Crystal  Space group  System  lab value  Theory  Remark  Result
ScFe2Ir4Zn  P4/mmm  -  -  r²SCAN  -  shear modulus 102 GPa; Young's modulus 265 GPa
copper zinc oxide (Cu2Zn3O4)  I-42m  -  -  r²SCAN  -  formation energy -1.1 eV per atom
CuPt2ScO6  P-1  -  -  r²SCAN  the magnetic order is undecided  largest atomic moment 0.64 μB; magnetisation 0.10 T; lead of parallel spins over the best other order 0.0 meV per magnetic atom
GaZnCN3  Cc  -  -  HSE06+D3  -  volume 10 Å³ per atom
Sc2MnAlBi  P-6m2  -  -  r2SCAN+rVV10  -  largest atomic moment 3.62 μB; magnetisation 0.00 T; size of the spin polarisation at Fermi level 0.00 %; lead of parallel spins over the best other order -60 meV per magnetic atom
Cs4MnCl6  R-3c  (01-12) surface  -  r2SCAN+U+rVV10  -  surface energy 0.3 J/m²
MgPdBi2 intermetallic  P3m1  -  -  r2SCAN+rVV10  -  density 8.98 g/cm³; energy above competing phases 48 meV/atom; cohesive energy 3.16 eV/atom; states at Fermi level 0.35 per eV per atom
hafnium manganese phosphide (HfMnP)  Pnma  -  saturation moment per atom 0.6667 μB (orthorhombic TiNiSi-type, 2 K, magnetometry)  revTPSS  -  magnetic moment 0.6 μB per atom
neodymium copper oxide (NdCu2O4)  C2/c  -  -  r2SCANh  -  volume 12 Å³ per atom
Mn2CuAl intermetallic  Fm-3m  (211) slab  -  r²SCAN  -  surface energy 1.7 J/m²
Ge2Sb2Po5  P-3m1  -  -  r2SCAN+D4  -  volume 32 Å³ per atom
La2ScNiPt2C4  Pm  -  -  r²SCAN  -  density 8.37 g/cm³; energy above competing phases 100 meV/atom; cohesive energy 6.40 eV/atom; states at Fermi level 0.44 per eV per atom
Mn4CuGa intermetallic  P4/mmm  -  -  r²SCAN  -  largest atomic moment 3.68 μB; magnetisation 0.00 T; size of the spin polarisation at Fermi level 0.00 %; lead of parallel spins over the best other order -180 meV per magnetic atom
chromium uranium oxide (Cr2UO6)  P-31m  -  Cr2UO6 (phase not stated): density 7.31 g/cm³ (calculated from X-ray cell, powder X-ray diffraction)  r²SCAN  -  density 7.29 g/cm³; energy above competing phases -18 meV/atom; cohesive energy 6.09 eV/atom
chromium niobium vanadium oxide (CrNbVO6)  P-42_1m  -  -  r2SCAN+U  -  calculated band gap 0.9 eV
strontium rhodium germanide (SrRh2Ge4)  P2_1/c  -  -  r²SCAN  -  formation energy -0.6 eV per atom